Calculated properties

MgMnO3 (space group Pnma) by PBE -> largest site-resolved magnetic moment 2.30 μB, magnetisation μ<sub>0M</sub> 0.00 T, energy by which FM order is favored over the best competing order -47 meV per magnetic atom; vs experiment: MgMnO3 (R-3): ordered moment = 2.527 μB (for Mn, 3 K, powder neutron diffraction)
FeIrGe (space group F-43m) by PBE -> largest site-resolved magnetic moment 2.84 μB, magnetisation μ<sub>0M</sub> 0.71 T, abs(P(E<sub>F</sub>)) 82 %, energy by which FM order is favored over the best competing order 128 meV per magnetic atom
ScFe<sub>4</sub>P<sub>2</sub> (space group P4<sub>2</sub>/mnm, #136) by r2SCAN -> largest site-resolved magnetic moment 2.61 μB, magnetisation μ<sub>0M</sub> 1.27 T, abs(P(E<sub>F</sub>)) 44 %, energy by which FM order is favored over the best competing order 37 meV per magnetic atom
RaSrCrTaO<sub>6</sub> (space group F-43m, #216) by r2SCAN -> largest site-resolved magnetic moment 2.40 μB, magnetisation μ<sub>0M</sub> 0.00 T, energy by which FM order is favored over the best competing order -23.2 meV per magnetic atom
U9B2N9 (space group C2/m) by r2SCAN -> largest site-resolved magnetic moment 1.57 μB, magnetisation μ<sub>0M</sub> 0.00 T, abs(P(E<sub>F</sub>)) 0.0 %
Na2Fe3Cl8 (space group R-3m) by r2SCAN (remark: the magnetic order is undecided) -> largest site-resolved magnetic moment 3.56 μB, magnetisation μ<sub>0M</sub> 0.00 T, energy by which FM order is favored over the best competing order -1 meV per magnetic atom
Gd<sub>4</sub>O<sub>3</sub>N<sub>2</sub> (space group Cm, #8) by PBE -> largest site-resolved magnetic moment 6.78 μB, magnetisation μ<sub>0M</sub> 0.00 T, energy by which FM order is favored over the best competing order -10 meV per magnetic atom
MnFe<sub>2</sub>O<sub>4</sub> (space group Cmcm, #63) by r2SCAN+U -> largest site-resolved magnetic moment 4.13 μB, magnetisation μ<sub>0M</sub> 0.00 T, energy by which FM order is favored over the best competing order -140 meV per magnetic atom; vs experiment: MnFe2O4 (Fd-3m): saturation magnetisation = 0.515 T (298 K); MnFe2O4 (spinel, Fd-3m): ordered moment = 4.6 μB (powder, for Mn, 4.2 K, mean over tetrahedral A site, about 81% Mn, rest Fe, neutron diffraction)
Zr<sub>2</sub>TiCl<sub>6</sub> (space group Cm, #8) by r2SCAN+rVV10 (remark: the magnetic order is undecided) -> largest site-resolved magnetic moment 0.49 μB, magnetisation μ<sub>0M</sub> 0.00 T, energy by which FM order is favored over the best competing order 0.0 meV per magnetic atom
NiBrCl<sub>2</sub> (space group P-1, #2) by r2SCAN+rVV10 (remark: the magnetic order is undecided) -> largest site-resolved magnetic moment 1.59 μB, magnetisation μ<sub>0M</sub> 0.24 T, energy by which FM order is favored over the best competing order 0.0 meV per magnetic atom
Sr<sub>4</sub>Fe<sub>3</sub>ZrO<sub>12</sub> (space group R-3, #148) by r2SCAN+U -> largest site-resolved magnetic moment 3.62 μB, magnetisation μ<sub>0M</sub> 0.58 T, abs(P(E<sub>F</sub>)) 100 %, energy by which FM order is favored over the best competing order 25 meV per magnetic atom
Ba<sub>3</sub>BiMn<sub>3</sub>N<sub>3</sub> (space group Fmmm, #69) by r2SCAN -> largest site-resolved magnetic moment 3.44 μB, magnetisation μ<sub>0M</sub> 0.00 T, energy by which FM order is favored over the best competing order -749 meV per magnetic atom